1. Li<sub>5</sub>BaCu<sub>3</sub> (space group No. 191): r2SCAN density 2.90 g/cm³, energy above competing phases 103 meV/atom, cohesive energy 2.32 eV/atom, states at Fermi level 0.39 per eV per atom
2. KCdTl (space group No. 74): r2SCAN net moment 0.00 μB/atom
3. zinc-blende InP (space group F-43m): r2SCAN calculated least direct gap 1.03 eV; vs observed: band gap = 1.35 eV (sphalerite, at Γ)
4. LuScAl<sub>2</sub> (space group No. 225): r2SCAN volume 20.2 Å³/atom
5. Na2Pb2O3 (space group C2/m): G0W0 with spin-orbit coupling calculated band gap 3.86 eV
6. Be2P2S6 (space group P-1): GW (G₀W₀@r²SCAN) calculated band gap 3.40 eV
7. Sr<sub>2</sub>Cu<sub>2</sub>Ga (space group No. 71): r2SCAN energy of formation -0.20 eV/atom
8. Na<sub>3</sub>NbO<sub>4</sub> (space group No. 121): r2SCAN volume 15.9 Å³/atom; vs observed: Na3NbO4 (C2/m): volume = 12.16 Å³/atom (20 K, diffraction)
9. Sr<sub>2</sub>HgWO<sub>6</sub> (space group No. 225): HSE06 calculated least direct gap 4.08 eV, density 7.55 g/cm³, energy above competing phases 206 meV/atom
10. Tl<sub>2</sub>PtBr<sub>4</sub> (space group No. 65): rev-vdW-DF2 density 6.62 g/cm³, energy above competing phases 110 meV/atom
11. LiYZnPo<sub>3</sub> (space group No. 36): r²SCAN+rVV10 energy of formation -0.86 eV/atom
12. Mg5Ga3 (space group Pnma): r2SCAN share of sunlight that a flat surface absorbs 18 %, plasmonic quality −ε1/ε2 at 633 nm 1.23, reflectance at 633 nm 81 %, transmittance of daylight through a film 10 nm thick 14 %, contrast of the reflectance between polarisations at 633 nm 3 points, ratio of the second-greatest to the greatest of the three principal plasma energies 0.92